Computed values

According to DFT (r2SCAN), rhombohedral In₄PAs₃ (R3m, No. 160) has a theoretical energy gap of 0.3 eV.

At the r²SCAN+rVV10 level, tetragonal vanadium(II) oxide (I4̄m2, No. 119) shows a theoretical energy gap of 0.0 eV.

According to HSE06@PBE, monoclinic Ge₃SiO₈ (C2, No. 5) (+2% biaxial strain in the (001) plane, other dimensions held) has a theoretical energy gap of 5.7 eV.

At the r²SCAN+SOC level, hexagonal Ba₆AgIn intermetallic (P6̄m2, No. 187) (at 1 GPa) shows a theoretical energy gap of 0.0 eV.

When Ba0.5Sr0.5TiO3 (alloy, Pm-3m) is measured, the optical gap is 3.2 eV (film, spin-coated at 8000 rpm on Si, annealed at 850 C, Tauc plot from reflectance). According to PBE0, SrBaTi2O6 (P4/mmm) (+2% biaxial strain in the (001) plane, other dimensions held) has a theoretical energy gap of 3.9 eV.

At the WC level, trigonal Fe₃Co₂Mn intermetallic (P3̄m1, No. 164) (on the lattice of Fe3Co2Pt) shows a theoretical energy gap of 0.0 eV.

According to DFT (LDA), cubic AuLi intermetallic (Pm3̄m, No. 221) (on the lattice of AuMg) has a theoretical energy gap of 0.0 eV.

At the DFT-PBEsol level, tetragonal MnCoPt intermetallic (I4mm, No. 107) (+0.5% biaxial strain in the (100) plane) shows a theoretical energy gap of 0.0 eV.

According to hybrid DFT (HSE06), AgCuSe (Cmcm) has a theoretical energy gap of 0.8 eV.

According to SCAN, cubic ZrMoRuAu intermetallic (F4̄3m, No. 216) (at 2 GPa) has a theoretical energy gap of 0.0 eV.

Experimentally, unstrained TiO2 (phase not stated) has a band gap of 3.0 eV (298 K). At the r²SCAN+SOC level, tetragonal titanium(IV) oxide (P4₂/nmc, No. 137) (on the lattice of HfO2) shows a theoretical energy gap of 2.1 eV.

According to PBE+SOC, an atomically thin sheet of TiSnS₄ (titanium tin sulfide) (remark: doubtful: the gap is so narrow that the bands may be crossed or inverted) has a theoretical energy gap of 0.1 eV.

At the DFT-PBEsol level, rhombohedral TiSi₃O₈ (R3̄m, No. 166) shows a theoretical energy gap of 4.2 eV.

According to DFT-PBEsol, an atomically thin sheet of copper monoiodide (+1.5% uniaxial strain in its plane, at right angles to a shortest lattice vector) has a theoretical energy gap of 2.0 eV.

According to GW (G0W0 from PBE), AuBiCl4 (Cmmm) has a theoretical energy gap of 1.8 eV.

At the HSE06@PBE level, orthorhombic caustic soda (+3.6% shear strain between [100] and [010]) shows a theoretical energy gap of 4.6 eV.

According to DFT-PBE, trigonal Sn₂Ge₇Pb₃ (P3m1, No. 156) has a theoretical energy gap of 0.0 eV.

According to B3LYP, trigonal Ga₃P₂As (P3m1, No. 156) has a theoretical energy gap of 2.0 eV.

As measured, Si0.5Ge0.5 (alloy, amorphous) has an optical gap of 1.43 eV (film, hydrogenated a-Si,Ge:H, about 50 at.% Ge, magnetron sputtered, Tauc plot). According to GW (G0W0 from PBE), rhombohedral SiGe (R3̄m, No. 166) (-1.5% biaxial strain in the (11-20) plane) has a theoretical energy gap of 0.8 eV.

At the HSE06@PBE level, cubic ZnCdGa₄O₈ (zinc cadmium gallium oxide) (F4̄3m, No. 216) (at 7.5 GPa) shows a theoretical energy gap of 3.9 eV.

According to DFT-PBE, cubic Nb₆AlSb (niobium aluminum antimonide) (Pm3̄, No. 200) (+1.5% uniaxial strain along [111], other dimensions held) has a theoretical energy gap of 0.0 eV.

Experimentally, unstrained SiC (2H, P63mc) has a band gap of 3.2 eV. At the DFT-PBEsol level, 2H-SiC (P63mc) (-1% uniaxial strain along [0001]) shows a theoretical energy gap of 2.2 eV.

According to r²SCAN0, orthorhombic Cu₃TaAs₂I₂ (Cmm2, No. 35) (at 1.5 GPa) has a theoretical energy gap of 1.8 eV.

At the WC level, cubic SrZrO3 (Pm-3m) shows a theoretical energy gap of 3.3 eV.

At the hybrid DFT (HSE06) level, 2H-silver cobaltite (P6₃/mmc, No. 194) (+2.25% biaxial strain in the (0001) plane) (remark: doubtful: the step to a band edge, which was taken from another method's bands, may not hold here) shows a theoretical energy gap of 2.6 eV.

At the DFT-PBEsol level, cubic Cs₂PdF₆ (cesium palladium fluoride) (Fm3̄m, No. 225) (-2% uniaxial strain along [111]) shows a theoretical energy gap of 2.2 eV.

Measurements on YNbO4 (monoclinic fergusonite, C2/c) find a band gap of 4.56 eV (powder, 300 K, diffuse reflectance). At the PBE0@PBE level, tetragonal yttrium orthoniobate (P4̄m2, No. 115) shows a theoretical energy gap of 4.5 eV.

According to DFT-PBE, trigonal Zn₄S₃Te (P3m1, No. 156) has a theoretical energy gap of 0.3 eV.

In the lab, unstrained GaN (P63mc) shows a band gap of 3.42 eV (direct). At the DFT-PBEsol level, gallium mononitride (+3% biaxial strain in the (0001) plane, other dimensions held) shows a theoretical energy gap of 1.5 eV.

According to PBE+D3(BJ), orthorhombic In₃GaSb₂P₂ (Cmm2, No. 35) has a theoretical energy gap of 0.0 eV.

According to HSE06@PBE, orthorhombic SiGeO₄ (Cmmm, No. 65) (+3% uniaxial strain along [001], other dimensions held) has a theoretical energy gap of 4.0 eV.

At the PBE+SOC level, monoclinic Hf₂SnO₆ (hafnium tin oxide) (C2, No. 5) shows a theoretical energy gap of 3.7 eV.